Simulation summary

[DFT (r2SCAN)] Zr2Fe2Ni5 (C2/m) (remark: metallic, and in good metals electrons carry most of the heat): B/G = 2.60, speed of sound (longitudinal) = 5.67 km s⁻¹, transverse elastic wave velocity v_t = 2.86 km s⁻¹, average sound velocity = 3.20 km s⁻¹, θ_Debye = 404 K, minimal lattice thermal conductivity (k_min) = 1.1 W/m·K
[r²SCAN+rVV10] Ba4Si3Br2 (P21/c): B/G = 1.95, speed of sound (longitudinal) = 3.55 km s⁻¹, transverse elastic wave velocity v_t = 1.96 km s⁻¹, average sound velocity = 2.18 km s⁻¹, θ_Debye = 205 K, minimal lattice thermal conductivity (k_min) = 0.41 W/m·K
[DFT (r2SCAN)] Mn4CuAl5 (P4/mmm) (remark: metallic, and in good metals electrons carry most of the heat): B/G = 1.30, speed of sound (longitudinal) = 6.43 km s⁻¹, transverse elastic wave velocity v_t = 3.97 km s⁻¹, average sound velocity = 4.38 km s⁻¹, θ_Debye = 545 K, minimal lattice thermal conductivity (k_min) = 1.4 W/m·K
[r²SCAN+U] Ti3O4 (Fmm2): B/G = 1.76, speed of sound (longitudinal) = 8.51 km s⁻¹, transverse elastic wave velocity v_t = 4.84 km s⁻¹, average sound velocity = 5.38 km s⁻¹, θ_Debye = 731 K, minimal lattice thermal conductivity (k_min) = 2.1 W/m·K
[DFT (r2SCAN)] La3Zn8 (Immm) (remark: metallic, and in good metals electrons carry most of the heat): B/G = 2.59, speed of sound (longitudinal) = 3.89 km s⁻¹, transverse elastic wave velocity v_t = 1.96 km s⁻¹, average sound velocity = 2.20 km s⁻¹, θ_Debye = 235 K, minimal lattice thermal conductivity (k_min) = 0.56 W/m·K
[DFT (r2SCAN)] Y8NSe4S3 (R-3m) (remark: metallic, and in good metals electrons carry most of the heat): B/G = 1.65, speed of sound (longitudinal) = 5.54 km s⁻¹, transverse elastic wave velocity v_t = 3.21 km s⁻¹, average sound velocity = 3.56 km s⁻¹, θ_Debye = 380 K, minimal lattice thermal conductivity (k_min) = 0.85 W/m·K
[DFT (r2SCAN)] Pr2Cu2O5 (Pbam): B/G = 2.33, speed of sound (longitudinal) = 5.46 km s⁻¹, transverse elastic wave velocity v_t = 2.85 km s⁻¹, average sound velocity = 3.19 km s⁻¹, θ_Debye = 413 K, minimal lattice thermal conductivity (k_min) = 1.2 W/m·K
[DFT (r2SCAN)] V6CoPt (Pm-3) (remark: metallic, and in good metals electrons carry most of the heat): B/G = 1.95, speed of sound (longitudinal) = 6.50 km s⁻¹, transverse elastic wave velocity v_t = 3.58 km s⁻¹, average sound velocity = 3.99 km s⁻¹, θ_Debye = 505 K, minimal lattice thermal conductivity (k_min) = 1.4 W/m·K
[DFT (r2SCAN)] V6FeGa (Pm-3) (remark: metallic, and in good metals electrons carry most of the heat): B/G = 1.87, speed of sound (longitudinal) = 6.58 km s⁻¹, transverse elastic wave velocity v_t = 3.68 km s⁻¹, average sound velocity = 4.09 km s⁻¹, θ_Debye = 519 K, minimal lattice thermal conductivity (k_min) = 1.4 W/m·K
[DFT (r2SCAN)] La2Ni4ZnAs3 (P-4m2) (remark: metallic, and in good metals electrons carry most of the heat): B/G = 2.31, speed of sound (longitudinal) = 4.95 km s⁻¹, transverse elastic wave velocity v_t = 2.59 km s⁻¹, average sound velocity = 2.90 km s⁻¹, θ_Debye = 337 K, minimal lattice thermal conductivity (k_min) = 0.86 W/m·K
[DFT (r2SCAN)] La9YMg2 (P4/mmm) (remark: metallic, and in good metals electrons carry most of the heat): B/G = 1.53, speed of sound (longitudinal) = 3.03 km s⁻¹, transverse elastic wave velocity v_t = 1.79 km s⁻¹, average sound velocity = 1.98 km s⁻¹, θ_Debye = 180 K, minimal lattice thermal conductivity (k_min) = 0.34 W/m·K
[DFT (r2SCAN)] Ba3YRu2O9 (P63/mmc): B/G = 2.33, speed of sound (longitudinal) = 5.65 km s⁻¹, transverse elastic wave velocity v_t = 2.95 km s⁻¹, average sound velocity = 3.30 km s⁻¹, θ_Debye = 402 K, minimal lattice thermal conductivity (k_min) = 1.1 W/m·K
[DFT (r2SCAN)] Sc4CoRu2In (R-3m) (remark: metallic, and in good metals electrons carry most of the heat): B/G = 2.71, speed of sound (longitudinal) = 5.11 km s⁻¹, transverse elastic wave velocity v_t = 2.54 km s⁻¹, average sound velocity = 2.85 km s⁻¹, θ_Debye = 327 K, minimal lattice thermal conductivity (k_min) = 0.84 W/m·K
[DFT (r2SCAN)] Ti3IrO (Cmcm) (remark: metallic, and in good metals electrons carry most of the heat): B/G = 2.18, speed of sound (longitudinal) = 6.20 km s⁻¹, transverse elastic wave velocity v_t = 3.31 km s⁻¹, average sound velocity = 3.70 km s⁻¹, θ_Debye = 463 K, minimal lattice thermal conductivity (k_min) = 1.3 W/m·K
[DFT (r2SCAN)] Y4PdPt5 (C2/m) (remark: metallic, and in good metals electrons carry most of the heat): B/G = 3.14, speed of sound (longitudinal) = 3.93 km s⁻¹, transverse elastic wave velocity v_t = 1.86 km s⁻¹, average sound velocity = 2.09 km s⁻¹, θ_Debye = 228 K, minimal lattice thermal conductivity (k_min) = 0.57 W/m·K
[DFT (r2SCAN)] ScNi5P2 (Immm) (remark: metallic, and in good metals electrons carry most of the heat): B/G = 2.28, speed of sound (longitudinal) = 6.57 km s⁻¹, transverse elastic wave velocity v_t = 3.46 km s⁻¹, average sound velocity = 3.87 km s⁻¹, θ_Debye = 501 K, minimal lattice thermal conductivity (k_min) = 1.4 W/m·K
[r²SCAN+rVV10] Ca2CdAs2 (Cmc21): B/G = 1.59, speed of sound (longitudinal) = 4.43 km s⁻¹, transverse elastic wave velocity v_t = 2.59 km s⁻¹, average sound velocity = 2.87 km s⁻¹, θ_Debye = 292 K, minimal lattice thermal conductivity (k_min) = 0.62 W/m·K
[DFT (r2SCAN)] HgZnS2 (Pmn21): B/G = 2.86, speed of sound (longitudinal) = 4.00 km s⁻¹, transverse elastic wave velocity v_t = 1.95 km s⁻¹, average sound velocity = 2.19 km s⁻¹, θ_Debye = 231 K, minimal lattice thermal conductivity (k_min) = 0.55 W/m·K
[DFT (r2SCAN)] Mg5AgAu4 (P4/mmm) (remark: metallic, and in good metals electrons carry most of the heat): B/G = 2.61, speed of sound (longitudinal) = 3.71 km s⁻¹, transverse elastic wave velocity v_t = 1.87 km s⁻¹, average sound velocity = 2.09 km s⁻¹, θ_Debye = 240 K, minimal lattice thermal conductivity (k_min) = 0.61 W/m·K
[DFT (r2SCAN)] Co7Al12 (P-1) (remark: metallic, and in good metals electrons carry most of the heat): B/G = 1.51, speed of sound (longitudinal) = 7.57 km s⁻¹, transverse elastic wave velocity v_t = 4.49 km s⁻¹, average sound velocity = 4.97 km s⁻¹, θ_Debye = 632 K, minimal lattice thermal conductivity (k_min) = 1.7 W/m·K
[DFT (r2SCAN)] Ta2Co2InSb (I-42d): B/G = 1.92, speed of sound (longitudinal) = 5.11 km s⁻¹, transverse elastic wave velocity v_t = 2.84 km s⁻¹, average sound velocity = 3.16 km s⁻¹, θ_Debye = 364 K, minimal lattice thermal conductivity (k_min) = 0.90 W/m·K
[DFT (r2SCAN)] Mg2Ir4AlSi3 (P-4m2) (remark: metallic, and in good metals electrons carry most of the heat): B/G = 3.21, speed of sound (longitudinal) = 5.06 km s⁻¹, transverse elastic wave velocity v_t = 2.37 km s⁻¹, average sound velocity = 2.67 km s⁻¹, θ_Debye = 316 K, minimal lattice thermal conductivity (k_min) = 0.86 W/m·K
[DFT (r2SCAN)] LaIrGa5 (P4/mmm) (remark: metallic, and in good metals electrons carry most of the heat): B/G = 1.65, speed of sound (longitudinal) = 4.48 km s⁻¹, transverse elastic wave velocity v_t = 2.59 km s⁻¹, average sound velocity = 2.88 km s⁻¹, θ_Debye = 318 K, minimal lattice thermal conductivity (k_min) = 0.74 W/m·K
[DFT (r2SCAN)] Ba3TeO6 (R-3): B/G = 4.32, speed of sound (longitudinal) = 4.53 km s⁻¹, transverse elastic wave velocity v_t = 1.91 km s⁻¹, average sound velocity = 2.16 km s⁻¹, θ_Debye = 249 K, minimal lattice thermal conductivity (k_min) = 0.70 W/m·K
[DFT (r2SCAN)] ZrTiCr4 (P-3m1) (remark: metallic, and in good metals electrons carry most of the heat): B/G = 2.26, speed of sound (longitudinal) = 5.35 km s⁻¹, transverse elastic wave velocity v_t = 2.82 km s⁻¹, average sound velocity = 3.16 km s⁻¹, θ_Debye = 386 K, minimal lattice thermal conductivity (k_min) = 1.0 W/m·K
[DFT (r2SCAN)] V4CrIr (Cmmm) (remark: metallic, and in good metals electrons carry most of the heat): B/G = 1.67, speed of sound (longitudinal) = 5.96 km s⁻¹, transverse elastic wave velocity v_t = 3.44 km s⁻¹, average sound velocity = 3.82 km s⁻¹, θ_Debye = 483 K, minimal lattice thermal conductivity (k_min) = 1.3 W/m·K
[DFT (r2SCAN)] pyrochlore Cd2Os2O7: B/G = 2.05, speed of sound (longitudinal) = 5.88 km s⁻¹, transverse elastic wave velocity v_t = 3.19 km s⁻¹, average sound velocity = 3.56 km s⁻¹, θ_Debye = 463 K, minimal lattice thermal conductivity (k_min) = 1.3 W/m·K [experimental value: Debye temperature 463 K (pyrochlore, single crystal, calorimetric, heat-pulse calorimetry)]
[DFT (r2SCAN)] Ti5TaRu6 (Immm) (remark: metallic, and in good metals electrons carry most of the heat): B/G = 1.97, speed of sound (longitudinal) = 6.41 km s⁻¹, transverse elastic wave velocity v_t = 3.52 km s⁻¹, average sound velocity = 3.93 km s⁻¹, θ_Debye = 478 K, minimal lattice thermal conductivity (k_min) = 1.3 W/m·K
[DFT (r2SCAN)] Al2S3 (Cc): B/G = 1.47, speed of sound (longitudinal) = 5.69 km s⁻¹, transverse elastic wave velocity v_t = 3.40 km s⁻¹, average sound velocity = 3.76 km s⁻¹, θ_Debye = 401 K, minimal lattice thermal conductivity (k_min) = 0.89 W/m·K
[DFT (r2SCAN)] LaMg6Ge2 (P4/mmm) (remark: metallic, and in good metals electrons carry most of the heat): B/G = 1.46, speed of sound (longitudinal) = 5.32 km s⁻¹, transverse elastic wave velocity v_t = 3.18 km s⁻¹, average sound velocity = 3.52 km s⁻¹, θ_Debye = 372 K, minimal lattice thermal conductivity (k_min) = 0.82 W/m·K
[DFT (r2SCAN)] LaMg5Cu2 (Immm) (remark: metallic, and in good metals electrons carry most of the heat): B/G = 2.19, speed of sound (longitudinal) = 4.71 km s⁻¹, transverse elastic wave velocity v_t = 2.51 km s⁻¹, average sound velocity = 2.80 km s⁻¹, θ_Debye = 299 K, minimal lattice thermal conductivity (k_min) = 0.69 W/m·K
[DFT (r2SCAN)] In6SbO12 (R-3) (remark: metallic, and in good metals electrons carry most of the heat): B/G = 3.74, speed of sound (longitudinal) = 5.73 km s⁻¹, transverse elastic wave velocity v_t = 2.54 km s⁻¹, average sound velocity = 2.87 km s⁻¹, θ_Debye = 370 K, minimal lattice thermal conductivity (k_min) = 1.1 W/m·K